Computed values

According to PBE+U, MnZr2O5 in Cmcm has an a of 4.007 Å, a unit cell dimension b of 10.58 Å and a c of 10.79 Å.

According to PBE+D3(BJ), ordered W$_{0.5}$Mo$_{0.5}$S$_{2}$ in P$\bar{6}$m2, hexagonal has an a of 3.151 Å, a c of 12.10 Å, a density ρ of 6.509 g/cc and a ⟨d$_{NN}$⟩ of 2.403 Å.

According to PBE, NbKO$_{2}$S in P4mm, tetragonal (+4.5% (001) biaxial strain, out-of-plane dimension fixed) has a lowest Γ-point phonon frequency excluding acoustic modes (imaginary reported as negative) of -243.9 cm⁻¹, an average electronic part of the relative permittivity of 4.790 and an orientationally averaged refractive index in the long-wavelength limit of 2.189.

At the PBE level, AlSc$_{5}$N$_{6}$ in C2/m, monoclinic (biaxial ε$_{∥}$ = +2%, (001) plane) shows a longest Sc bond length in the first coordination shell of 2.302 Å and a relative change in the (001) interplanar spacing of -0.998 %.

At the revPBE level, cubic silver tantalate shows an electron effective mass m* of 0.34 m_0.

According to rSCAN, GaBP$_{2}$ in R3m, rhombohedral (uniaxially strained by -0.5% along [0001]) has an energy relative to the unstrained structure of 0.385 meV per atom and a tension-positive uniaxial stress of -1.412 GPa.

According to PET-MAD-S 1.6+D3(BJ) (machine-learned potential), ordered InTe$_{0.5}$Se$_{0.25}$S$_{0.25}$ in P3m1, trigonal (biaxial ε$_{∥}$ = +4.5%, (0001) plane) has an average volume per atom of 33.3 Å3/atom.

At the PW91 level, rutile magnesium fluoride (+3% (001) biaxial strain, out-of-plane dimension fixed) shows a computed band gap E$_{g}$ of 6.43 eV. Experiment gives unstrained MgF2 (P42/mnm) a band gap of 12.4 eV (reflectance).

According to PBEsol, WTaCSi in C2/m, monoclinic has a shortest Si–neighbor distance in the first coordination shell of 2.472 Å and a longest Si bond length in the first coordination shell of 2.617 Å.

At the PBE level, Ni$_{5}$PtSi$_{3}$ in Amm2, orthorhombic shows a density of states within about 0.2 eV of the Fermi energy of 0.272 states/eV per atom.

According to r2SCAN, ordered Ge$_{0.75}$Sn$_{0.25}$S$_{0.5}$Te$_{0.5}$ in P4/mmm, tetragonal (pressure: 0.5 GPa) has a relative volume change of -0.843 %.

According to PBEsol, GeSi$_{2}$ in Imm2, orthorhombic (biaxial ε$_{∥}$ = -0.8%, (001) plane) has an a of 3.866 Å, a unit cell dimension b of 11.58 Å, a c of 5.531 Å, a density ρ of 3.456 g/cc, a ⟨d$_{NN}$⟩ of 2.360 Å and a shortest Si–neighbor distance in the first coordination shell of 2.343 Å.

At the AM05 level, In3Al2N5 in I-4m2 shows a harmonic mean of the directional hole effective masses of 0.242 m_0.

At the rSCAN level, Cr$_{2}$ZrHf$_{2}$N$_{5}$ in I4/mmm, tetragonal (in the unit cell of Hf$_{2}$ZrTi$_{2}$N$_{5}$) shows a density of states within about 0.2 eV of the Fermi energy of 0.294 states/eV per atom, a spin polarization around the Fermi energy of 22.40 % and a largest atomic spin magnetic moment of 3.002 μB.

At the rev-vdW-DF2 level, cadmium silicon phosphide in R3m, rhombohedral shows an average volume per atom of 22.1 Å3/atom.

According to LDA, SrSnS2 in P21/c (on the lattice of BaSnS2) has a ⟨d$_{NN}$⟩ of 2.706 Å and an average of the 6 shortest interatomic distances from the Sr site of 3.061 Å.

At the r2SCAN level, kappa-aluminium oxide (biaxial ε$_{∥}$ = +2.4%, (010) plane) shows an avg. in-plane stress (+ = tension) of 9.185 GPa.

At the SCAN level, NiCo$_{3}$Si$_{4}$ in R3, rhombohedral shows a density of states within about 0.2 eV of the Fermi energy of 0.385 states/eV per atom.

According to PBE, VZr$_{3}$Hf$_{2}$N$_{6}$ in C2, monoclinic has a density of states within about 0.4 eV of the Fermi energy of 0.375 states/eV per atom.

According to r2SCAN, MgPd$_{2}$Ti in P4/mmm, tetragonal (in the unit cell of TiPd$_{2}$Zn) (remark: doubtful: the k-mesh, or the interpolation on it, may be too coarse) has a density of states within about 0.2 eV of the Fermi energy of 0.755 states/eV per atom and a ⟨v$_{F}$⟩ of 3.457 10⁵ m/s.

According to vdW-DF-cx, Co$_{3}$PtGeSi$_{3}$ in Pm, monoclinic (+2.4% (001) biaxial strain, out-of-plane dimension fixed) (remark: doubtful: it includes the strain energy of another functional's geometry) has an energy relative to the unstrained structure of 24.36 meV per atom.

At the PBE level, ordered PbSi$_{0.5}$Ge$_{1.5}$ in P3m1, trigonal (biaxial ε$_{∥}$ = +1%, (0001) plane) shows an a of 4.376 Å, a c of 10.75 Å, a density ρ of 6.149 g/cc, a ⟨d$_{NN}$⟩ of 2.636 Å, a shortest Pb–neighbor distance in the first coordination shell of 2.727 Å and a longest Pb bond length in the first coordination shell of 2.762 Å.

At the PBE level, PbSiCSn in P3m1, trigonal shows an electronic density of states at the Fermi level N(E$_{F}$) of 0.322 states/eV per atom.

According to MACE-MPA-0 (machine-learned potential), BiSbSe3 in R3m (remark: doubtful: it relaxed to a cell whose proportions differ from the given one's by over 8%; without LO-TO splitting) has a top zone-centre optical mode of 120 cm⁻¹.

At the MACE-MPA-0 (machine-learned potential) level, ordered PdNiGe$_{0.5}$Si$_{1.5}$ in Pm, monoclinic (uniaxially strained by +1.5% along [001]) shows an average volume per atom of 13.8 Å3/atom.

According to PBE, Hf4ZrC2N3 in Imm2 (-0.5% biaxial strain in the (001) plane) has an average volume per atom of 12.1 Å3/atom.

According to PET-OMat-S (machine-learned potential), MoWTa in Fmm2, orthorhombic (biaxial ε$_{∥}$ = -1.6%, (001) plane) has an energy relative to the unstrained structure of 9.761 meV per atom and an avg. in-plane stress (+ = tension) of -6.066 GPa.

According to PBEsol, B2 ruthenium monosilicide has an E$_{f}$ of -0.72 eV per atom. When RuSi (phase not stated) is measured, the formation enthalpy is -15.9 kcal/mol (298 K).

According to LDA, ordered In$_{0.5}$Al$_{1.5}$O$_{3}$ in R3, rhombohedral has an electron effective mass m* of 0.37 m_0.

At the LDA level, cubic CsPbBr3 in Pm-3m (+1.5% biaxial strain in the (001) plane) shows a density ρ of 4.840 g/cc, a ⟨d$_{NN}$⟩ of 3.151 Å, a shortest Cs–neighbor distance in the first coordination shell of 4.116 Å, a longest Cs bond length in the first coordination shell of 4.153 Å and a relative change in the (001) interplanar spacing of -0.328 %. Measurements on unstrained CsPbBr3 (orthorhombic, Pnma) find a density of 4.86 g/cm³.

According to PBE, Cs3Cl2Br in Immm (-2.4% uniaxial strain along [100]) has an average volume per atom of 45.8 Å3/atom.

According to PBE, NiCo$_{2}$VSi$_{2}$ in Pmn2$_{1}$, orthorhombic (pressure: 2 GPa) has an a of 3.629 Å, a unit cell dimension b of 5.643 Å, a c of 6.823 Å, a density ρ of 6.743 g/cc, a ⟨d$_{NN}$⟩ of 2.318 Å and a shortest V–neighbor distance in the first coordination shell of 2.507 Å.